Calculated properties

compound  space group  case  theory  remark  result  observed
copper vanadium telluride (Cu3VTe4)  P3m1, No. 156  (0001) surface  r2SCAN+rVV10  -  specific surface energy 0.38 J/m²  -
Cr2Zr2SiO12  Pbcn, No. 60  -  BEEF-vdW  -  net magnetization 0.00 Bohr magnetons per atom  -
Sr10As2Se7  Pnnm  -  hybrid DFT (HSE06)  -  calculated minimum direct band gap 1.64 eV; bandgap calculated with spin–orbit coupling (SOC) 1.60 eV  -
Mg9NiAu6 intermetallic  Pm-3m, No. 221  (1 1 0) surface  DFT (r2SCAN)  on the Mg5NiAu2 side of (110), next to Ni  H2 dissociated-state energy with the fragments next to each other (r2SCAN meta-GGA) -1.19 eV  -
BaCu2O(AsO4)  P212121  -  DFT (r2SCAN)  -  ρ 5.42 g cm⁻³; E_hull (compound itself excluded from the hull) 80 meV per atom; cohesive energy of the solid 4.56 eV atom⁻¹  -
lithium niobium selenide (Li3NbSe4)  Pna2_1, No. 33  -  r2SCAN+rVV10  -  average volume per atom 24.4 Å^3/atom  -
ScVRu2 intermetallic  P4/mmm, No. 123  -  RPA on RPBE's orbitals, for r2SCAN's lowest face  -  surface energy in the random phase approximation 2.49 J/m²  -
Be5Al6Ge5As16  P-4, No. 81  -  hybrid DFT (HSE06)  -  calculated bandgap energy 0.89 eV  -
ruthenium rhodium arsenide (RuRhAs2)  Pmc2_1, No. 26  (1 1 0) surface  RPBE  -  E_ads(H) from RPBE -0.10 eV  -
holmium nickel boride (HoNi2B2)  C2/c, No. 15  -  DFT (r2SCAN)  4f moments left out  net magnetization 0.00 Bohr magnetons per atom  -
Sr23HgSi8O40  P4  -  DFT (r2SCAN)  -  average volume per atom 14.3 Å^3/atom  -
Sc6Ni3Zn2 intermetallic  I4/mmm, No. 139  interstitial H  DFT (r2SCAN)  -  binding energy of an extra hydrogen atom to the host lattice 1.09 eV; relaxation volume Ω_rel of an interstitial hydrogen atom 1.3 Å^3; change in total magnetization of the cell upon insertion of one H atom -0.80 μ_B  -
MoSn15Ge16Si31N  P1, No. 1  -  DFT (r2SCAN)  the magnetic order is undecided  largest site-resolved magnetic moment 1.29 μ_B; volume magnetization μ0M 0.02 T; min(E_non-FM) − EFM 0.0 meV per magnetic atom  -
BiOSe  I4/mmm  neutral Se vacancy, Se-rich  DFT (r2SCAN)  -  ΔEf 0.37 eV  -
ZnHfN2  R32  -  DFT (r2SCAN)  -  calculated bandgap energy 1.06 eV  -
rock-salt HfC(1 0 0)  -  -  PET-MAD, on structures that it relaxed and DFT didn't  on (100), O next to Hf, H to C  machine-learned force field (MLFF) energy of side-by-side H2O dissociation products at MLFF-optimized geometries -1.08 eV  -
bismuth selenide (Bi20Se3)  R-3m, No. 166  -  r2SCAN+D4  -  net magnetization 0.00 Bohr magnetons per atom  -
YFeNi4 intermetallic  Cmmm, No. 65  -  DFT (r2SCAN)  -  net magnetization 0.72 Bohr magnetons per atom  YFeNi4 (alloy, P6/mmm): saturation moment per atom = 0.6667 μB (4 K, magnetometry up to 21 kOe)
V3(PO4)2  P4_332, No. 212  -  DFT (r2SCAN)  -  bulk modulus B 146 GPa  -
Sr39NdCu15HgO64  P1, No. 1  -  r2SCAN+U  -  average volume per atom 14.3 Å^3/atom  -
CsTl(SeH)2  I4/m, No. 87  -  r2SCAN+rVV10  -  formation energy from the elements -0.55 eV atom⁻¹  -
antiperovskite Co3ZnN  -  -  DFT (r2SCAN)  -  bulk modulus B 218 GPa  -
hafnium tin nitride (HfSnN2)  R3m, No. 160  -  r2SCAN+rVV10  -  average volume per atom 15.4 Å^3/atom  -
lanthanum gallium telluride (LaGa3Te6)  I4/mcm, No. 140  -  r2SCAN+rVV10  -  shear modulus μ 14 GPa; E-modulus 36 GPa  -
delafossite AgAlO2  R-3m, No. 166  interstitial He  DFT (r2SCAN)  -  change in total magnetization of the cell upon insertion of one He atom 0.00 μ_B  -
iron cobalt antimonide (FeCoSb)  F-43m, No. 216  compare: mixture  LDA against the same mixture relaxed again  -  energy above the competing phase assemblage in the local-density approximation 100 meV per atom  -
niobium tungsten carbide (NbWC2)  P6_3/mmc, No. 194  -  DFT (r2SCAN)  -  ρ 11.63 g cm⁻³; E_hull (compound itself excluded from the hull) 179 meV per atom; cohesive energy of the solid 7.64 eV atom⁻¹; DOS at EF 0.53 per eV per atom  -
HfW2O8  P-3m1  -  r2SCAN+U  -  bulk modulus B 34 GPa  HfW2O8 (α, P213): bulk modulus = 69 GPa (298 K)
ordered LiGa0.25Al0.75O2  R-3m, No. 166  -  DFT (r2SCAN)  -  net magnetization 0.00 Bohr magnetons per atom  -
Y2Ru2In intermetallic  P4/mbm, No. 127  -  DFT (r2SCAN)  -  ρ 7.74 g cm⁻³; E_hull (compound itself excluded from the hull) 58 meV per atom; cohesive energy of the solid 5.05 eV atom⁻¹; DOS at EF 0.57 per eV per atom  -
tantalum rhenium nitride (Ta3Re3N)  Fd-3m, No. 227  -  DFT (r2SCAN)  -  average volume per atom 14.8 Å^3/atom  -
RhBi2 intermetallic  P2_1/c, No. 14  (1 0 0) surface  r2SCAN+rVV10  -  work function 4.47 eV  -